MoSi (P4/nmm, tetragonal) was studied in HSE06, where its V/N equals 13.8 Å³/atom.

Within HSE06, Fr2MoAgCl6 (Fm-3m, cubic) is found to have a magnetic moment of 0.30 Bohr magnetons per atom.

Within r2SCAN, Mg3Y3PdSi2 (P-62m) is found to have an intrinsic resistivity at 300 K of 43.6 μΩ·cm.

MoAgNi2 (I-4m2, tetragonal) was studied in HSE06, where its lowest Γ-point phonon frequency excluding acoustic modes (imaginary reported as negative) equals 141.9 cm⁻¹.

Within PBEsol, HfZr2 (I4/mmm, tetragonal) is found to have a resistivity–mean free path product in the basal plane of 5.922 10⁻¹⁶ Ω m² and a ρ0λ along c of 7.578 10⁻¹⁶ Ω m².

Within AM05, BaLiN (I4mm) is found to have a harmonic mean of the directional hole effective masses of 0.695 m_0.

Within HSE06, PtNiCuAl3 (P4mm, tetragonal) is found to have a D(E) averaged from about 0.2 eV below to about 0.2 eV above EF of 0.200 states/eV per atom.

In2BP3 (I-4m2, tetragonal) (-1.5% biaxial strain in the (001) plane) was studied in LDA, where its total energy per atom referenced to zero strain equals 3.877 meV/atom and its mean in-plane normal stress in the tension-positive convention equals -2.079 GPa.

ordered Ba0.8Ca0.2Se (R-3m, rhombohedral) (+3.38% shear strain between [0001] and [1-100]) was studied in PBEsol (remark: without LO-TO splitting), where its highest Γ-point phonon frequency equals 216 cm⁻¹.

Zr4IrGa (I422, tetragonal) was studied in r2SCAN+SOC, where its V/N equals 20.0 Å³/atom.

Ga5NP4 (I-4) was studied in PBEsol, where its bulk modulus B equals 98 GPa.

ordered AlSb0.6As0.4 (Cm, monoclinic) (+2.25% biaxial strain in the (001) plane, other dimensions held) was studied in HSEsol, where its calculated minimum vertical band gap equals 1.701 eV.

Within r2SCAN+SOC, Y2Pt3Zn (R-3m, rhombohedral) is found to have a formation energy of -1.09 eV atom⁻¹.

Ga2Te5 (I4/m, tetragonal) was studied in r2SCAN, where its V/N equals 32.7 Å³/atom.

Zr3Ti3CuSe2 (P-62m, hexagonal) was studied in HSE06, where its D(E) averaged from about 0.2 eV below to about 0.2 eV above EF equals 0.377 states/eV per atom.

RbCa2Cl5 (Immm, orthorhombic) was studied in r2SCAN, where its lowest Γ-point phonon frequency excluding acoustic modes (imaginary reported as negative) equals 43.88 cm⁻¹.

Within rMS-RPBEl, VMo2CrO6 (R3, rhombohedral) is found to have a V/N of 10.0 Å³/atom.

Within CHGNet 0.3.0 (machine-learned potential), Heusler ScCu2In (Fm-3m, cubic) (+2% biaxial strain in the (001) plane) (remark: without LO-TO splitting) is found to have a highest Γ-point phonon frequency of 157 cm⁻¹.

Within SCAN0, CsAlBiH (P3m1, trigonal) is found to have a calculated band gap Eg of 1.98 eV.

PtNi3Se6 (R3, rhombohedral) was studied in r2SCAN, where its D(E) averaged from about 0.2 eV below to about 0.2 eV above EF equals 0.536 states/eV per atom.

Within r2SCAN, La3As2P (P-3m1) is found to have a crystal density of 5.667 g cm⁻³, an average nearest-neighbour interatomic distance of 3.071 Å, an a of 4.354 Å, a c of 10.67 Å and an average P-site bond length (6 nearest neighbors) of 3.051 Å.

Ga3NPSb (P3m1, trigonal) was studied in LDA, where its V/N equals 19.2 Å³/atom.

Within SG4, Ni4Al (I4/m, tetragonal) is found to have a D(E) averaged from about 0.4 eV below to about 0.4 eV above EF of 1.331 states/eV per atom.

Within r2SCAN, NaLuS2 (R-3m) (+3% biaxial strain in the (0001) plane) (remark: without LO-TO splitting) is found to have a highest Γ-point phonon frequency of 275 cm⁻¹.

half-Heusler MnCoTe (-3% uniaxial strain along [111]) was studied in r2SCAN, where its D(E) averaged from about 0.2 eV below to about 0.2 eV above EF equals 0.412 states/eV per atom, its mean magnitude of the group velocity on the Fermi surface equals 4.784 10⁵ m/s, its spin polarization near the Fermi level equals 96.83 %, its maximum local spin moment equals 3.809 Bohr magnetons, its total energy per atom referenced to zero strain equals 6.944 meV/atom and its stress along the uniaxial loading direction (positive for tension) equals -4.572 GPa.

B2 PdCu (Pm-3m, cubic) was studied in rMS-RPBEl, where its V/N equals 13.2 Å³/atom. Measurements on it find a volume of 13.34 Å³/atom (diffraction).

Sr2Ca3Bi2O2 (P-4m2, tetragonal) was studied in HSE06, where its V/N equals 26.2 Å³/atom.

Within r2SCAN, CdSb2 (I4122) (remark: without LO-TO splitting) is found to have a highest Γ-point phonon frequency of 179 cm⁻¹.

ZrPt8 (I4/mmm) was studied in HSE03, where its D(E) averaged from about 0.4 eV below to about 0.4 eV above EF equals 0.707 states/eV per atom.

Within LDA, HfZr2VN4 (Pmmm, orthorhombic) is found to have a D(E) averaged from about 0.2 eV below to about 0.2 eV above EF of 0.488 states/eV per atom and a maximum local spin moment of 0.000 Bohr magnetons.

Within TASK, Ca2Co4B4ON (Cmmm, orthorhombic) (-1.2% uniaxial strain along [100]) is found to have a D(E) averaged from about 0.4 eV below to about 0.4 eV above EF of 0.458 states/eV per atom.

Within PBEsol, Cu2ZnSiSeSTe2 (Cm, monoclinic) is found to have a V/N of 22.4 Å³/atom.